{"compound": "BiGe2Sb3Te8", "space_group": "P1, No. 1", "system": "substitutional indium on the germanium site (site 2 of 2), 1 in 4", "method": "DFT-PBEsol", "lattice constant a [Å]": 4.315, "lattice constant b [Å]": 7.349, "lattice constant c [Å]": 13.28, "mean distance from the doped site to its 6 nearest neighbours [Å]": 3.007, "change in volume per atom [%]": 0.893}
{"compound": "MgO6Zn5", "space_group": "R3, No. 146", "method": "DFT-PBEsol", "lattice constant a [Å]": 5.616, "lattice constant c [Å]": 15.63}
{"compound": "Co3Fe2Ni3", "space_group": "Pmmm, No. 47", "method": "DFT-PBE", "lattice constant a [Å]": 3.520, "lattice constant b [Å]": 3.545, "lattice constant c [Å]": 7.114, "density [g/cm³]": 8.692, "mean distance to the nearest neighbour [Å]": 2.494, "mean distance from Ni to its 12 nearest neighbours [Å]": 2.505}
{"compound": "Al4MgO8Zn", "space_group": "I-4m2, No. 119", "system": "substitutional lead on the aluminum site, 1 in 8", "method": "DFT-PBEsol", "lattice constant a [Å]": 5.862, "lattice constant c [Å]": 8.251, "mean distance from the doped site to its 6 nearest neighbours [Å]": 2.254, "change in volume per atom [%]": 6.586}
{"compound": "AlCu", "space_group": "R-3m", "method": "DFT-PBE", "lattice constant a [Å]": 2.786, "lattice constant c [Å]": 12.34}
{"compound": "CuAu-ordered GaAlN2", "space_group": "P-4m2", "method": "DFT-PBEsol", "lattice constant a [Å]": 3.142, "lattice constant c [Å]": 4.424}
{"compound": "SiS2-type BeBr2", "method": "PBE+D3(BJ)", "lattice constant a [Å]": 5.521, "lattice constant b [Å]": 10.45, "lattice constant c [Å]": 5.501, "density [g/cm³]": 3.534, "mean distance to the nearest neighbour [Å]": 2.188, "mean distance from Br to its 2 nearest neighbours [Å]": 2.188, "measured": "a = 5.569, b = 10.405, c = 5.543 Å (diffraction, on the paper's own axes), density 3.465 g/cm³ (orthorhombic, 298 K)"}
{"compound": "CuZnO2", "space_group": "P3m1", "method": "DFT-PBEsol", "lattice constant a [Å]": 3.183, "lattice constant c [Å]": 5.254}
{"compound": "GeSi", "space_group": "P3m1, No. 156", "system": "substitutional manganese on the silicon site (site 3 of 8), 1 in 24", "method": "DFT-PBEsol", "lattice constant a [Å]": 3.922, "lattice constant c [Å]": 25.77, "mean distance from the doped site to its 4 nearest neighbours [Å]": 2.399, "change in volume per atom [%]": 0.201}
{"compound": "CdP2", "space_group": "I4122", "system": "Si substituting for P, 1 in 16", "method": "DFT-r2SCAN", "lattice constant a [Å]": 7.774, "lattice constant c [Å]": 4.488, "mean distance from the doped site to its 2 nearest neighbours [Å]": 2.264, "change in volume per atom [%]": 0.632}
{"compound": "MnB2", "space_group": "P6/mmm", "system": "Co substituting for Mn, 1 in 8", "method": "DFT-PBE", "remark": "not the ground state", "lattice constant a [Å]": 2.989, "lattice constant c [Å]": 2.910, "mean distance from the doped site to its 12 nearest neighbours [Å]": 2.250, "change in volume per atom [%]": -0.471}
{"compound": "t-BaF4Sn", "method": "PBE+D3(BJ)", "lattice constant a [Å]": 4.395, "lattice constant c [Å]": 10.88, "measured": "a = 4.352 Å (298 K, neutron powder diffraction)"}